With DD-RSH-CAM, we obtain for half-Heusler TiIrSb (-2.4% uniaxial strain along [110]) a computed direct band gap of 2.281 eV. Experimentally, unstrained TiIrSb (F-43m) has a smallest direct gap of 2.4 eV (powder, diffuse reflectance).
With PBEsol0, we obtain for CsNa2I3 in P-3m1, No. 164 a computed direct band gap of 5.117 eV, a Voigt–Reuss–Hill shear modulus of 7.17 GPa, a modulus of elasticity (Hill average) of 18.43 GPa, an elastic constant C11 of 20.96 GPa, an elastic constant C12 of 8.78 GPa and an elastic constant C13 of 11.44 GPa.
With HSE, we obtain for full-Heusler Sr2AuBi a computed direct band gap of 0.655 eV.
Calculations on AgGaO2 in I-42d (+2.4% uniaxial strain along [110], other dimensions held) with HSE yield a computed direct band gap of 1.796 eV, a strain energy of 3.745 meV atom⁻¹ and a uniaxial stress (tension positive) of 3.494 GPa. Experimentally, unstrained AgGaO2 (Pna21) has a band gap of 2.2 eV (powder).
Calculations on NaHO in Cmc21, No. 36 with HSE yield a computed direct band gap of 5.495 eV.
With HSE, we obtain for Ga2AlB2N5 in Imm2, No. 44 a computed direct band gap of 4.203 eV.
Calculations on In2GaAlP4 in Cm, No. 8 (-1.2% biaxial strain in the (100) plane) with GW (G0W0@HSE06) yield a computed direct band gap of 2.222 eV.
Calculations on r-BN (at 4 GPa) with MN12-SX yield a computed direct band gap of 6.369 eV. When BN (hexagonal (layered), P63/mmc) is measured, the smallest direct gap is 6.42 eV (film, 300 K, photocurrent excitation spectroscopy).
With LDA, we obtain for Li2Nb2Se3S in P3m1, No. 156 a computed direct band gap of 1.178 eV.
Calculations on MgCdHg2S4 in Cm, No. 8 with HSE yield a computed direct band gap of 1.464 eV.
With HSE, we obtain for BaSrAg2S2Se in Cm, No. 8 (at 2 GPa) a computed direct band gap of 2.000 eV.
With TASK, we obtain for Cs2NaInI4 in P2/m a computed direct band gap of 4.463 eV.
Calculations on PbCdBr2I2 in C2/m, No. 12 with LDA yield a computed direct band gap of 2.568 eV.
With r²SCAN+rVV10, we obtain for SrMgO4 in C2 a computed direct band gap of 3.955 eV.
Calculations on OsGa3 in P42/mnm (at 3 GPa) with HSE yield a computed direct band gap of 1.492 eV.
With HSE, we obtain for MgHfO3 in Cmcm a computed direct band gap of 5.329 eV.
Calculations on PbSb2S4 in R-3m, No. 166 with HSE yield a computed direct band gap of 0.981 eV. Experiment gives PbSb2S4 (zinkenite, F5_6 orthorhombic, Pnma) a band gap of 1.38 eV (77 K, photoconductivity spectra).
With HSE, we obtain for TiSe2 in Pbcn, No. 60 (-0.8% biaxial strain in the (001) plane) a computed direct band gap of 0.554 eV. In experiments on TiSe2 (P-3c1), the band gap is 0.15 eV (film, 1 layer, 10 K, ARPES).
With MS1, we obtain for In3Ga2Tl2P7 in R3m a computed direct band gap of 0.305 eV.
With optB86b-vdW, we obtain for rock-salt CaO (+3% shear strain between [110] and [001]) a computed direct band gap of 3.950 eV. In the lab, unstrained CaO (NaCl structure, Fm-3m) shows a smallest direct gap of 6.88 eV (2 K, at X).
Calculations on TlInSeCl6 in I-4, No. 82 (on the lattice of TlInSeBr6) with GW (G0W0@HSE06) yield a computed direct band gap of 4.762 eV.
Calculations on CuSiSbS in R3m, No. 160 (on the lattice of CuSiAsS) with TASK yield a computed direct band gap of 1.755 eV.
With r²SCAN, we obtain for SrCu2SiSSe3 in P1, No. 1 a computed direct band gap of 1.454 eV.
Calculations on Al4PAs2Sb in R3m, No. 160 with HSE12s yield a computed direct band gap of 1.344 eV.